According to r2SCAN+rVV10, C$_{17}$H$_{16}$O$_{4}$ [#1] has an average volume per atom of 8.7 Å3/atom. Measurements on it find a volume of 9.29 Å³/atom (273 K, diffraction).